At the MS2 level, ordered Sn0.5Ge0.5Se2 (C2, No. 5) (-3% uniaxial strain along [100]) shows a calculated band gap of 1.95 eV.

According to r2SCAN meta-GGA, Na4PdPtSe4 (Cm) has a calculated band gap of 0.84 eV.

According to GW (G0W0@PBE), AlP (aluminum phosphide) (P42/mnm, No. 136) (+1.5% biaxial strain in the (100) plane) has a calculated band gap of 2.40 eV. Experiment gives unstrained AlP (F-43m) a band gap of 2.45 eV (300 K, indirect absorption edge).

According to HSE06 hybrid DFT, VMo3Ta2C3 (P3m1, No. 156) has a calculated band gap of 0.00 eV.

According to r2SCAN meta-GGA, Nb2FePtSn2 (I-42d) has a calculated band gap of 0.70 eV.

According to HSE06 hybrid DFT, PtZn2SrGe (I4mm, No. 107) (on the lattice of SrMg2PtGe) has a calculated band gap of 0.00 eV.

According to HSE06 hybrid DFT, ordered Cd0.4Hg0.4Zn0.2Se (R3m, No. 160) has a calculated band gap of 0.62 eV.

According to DFT (PBEsol), MgB2SeS3 (Cm) (+2.25% biaxial strain in the (100) plane, other dimensions held) has a calculated band gap of 1.74 eV.

At the HSE06 hybrid DFT level, AlZnBSe4 (I-4, No. 82) shows a calculated band gap of 3.26 eV.

At the optB88-vdW level, KAuI2 (potassium diiodoaurate) (C2/m, No. 12) (remark: doubtful: it relaxed to a cell whose proportions differ from the given one's by over 8%) shows a calculated band gap of 2.71 eV.

At the HSE06+D3(BJ) level, ordered ScSBr0.5I0.5 (Pmm2, No. 25) shows a calculated band gap of 2.54 eV.

According to HSE06 hybrid DFT, Cu2AgSbSe4 (I-42m, No. 121) (on the lattice of AgCu2PSe4) has a calculated band gap of 0.43 eV.

According to LDA (VWN), tetradymite-type Bi2Se2Te (+1.5% biaxial strain in the (0001) plane) has a calculated band gap of 0.51 eV. As measured, unstrained Bi2Se2Te (alloy, R-3m) has a band gap of 0.25 eV (ARPES at 10-80 K).

At the HSE06 hybrid DFT level, LaSr (P4/nmm, No. 129) shows a calculated band gap of 0.00 eV.

At the HSE06 hybrid DFT level, Au2V4CN (P-3m1, No. 164) shows a calculated band gap of 0.00 eV.

At the r2SCAN meta-GGA level, In2BNP2 (Cm, No. 8) (-1.5% uniaxial strain along [001]) (remark: doubtful: the gap is so narrow that the bands may be crossed or inverted) shows a calculated band gap of 0.09 eV.

According to DFT-LDA, ordered Sc0.5In0.5N (P3m1, No. 156) (at 12 GPa) has a calculated band gap of 0.70 eV.

At the r2SCAN meta-GGA level, ordered Sc2As0.5Sb0.5Bi (P2/m, No. 10) shows a calculated band gap of 0.00 eV.

According to DFT (PBEsol), MgC2 (P42/mnm) (-0.8% biaxial strain in the (110) plane) has a calculated band gap of 2.25 eV.

According to HSE06 hybrid DFT, BaPdO3 (P63mc) (+2.4% uniaxial strain along [11-20]) has a calculated band gap of 3.33 eV.

At the r2SCAN+D3(BJ)-ATM level, La2ZnBaO5 (Immm, No. 71) shows a calculated band gap of 2.42 eV. Experimentally, La2ZnBaO5 (I4/mcm) has an optical gap of 4.7 eV (roughly, from a Tauc plot for an indirect gap, at an unstated temperature, by diffuse reflectance, on a powder).

At the OFR2 level, Mn5Si (Cmmm, No. 65) (at 6 GPa) shows a calculated band gap of 0.00 eV.

At the HSEsol level, Au8CuCo (Cmmm, No. 65) (remark: not the ground state) shows a calculated band gap of 0.00 eV.

At the HISS level, 1T-germanium diiodide shows a calculated band gap of 2.86 eV. As measured, it has a band gap of 2.59 eV (optical measurement).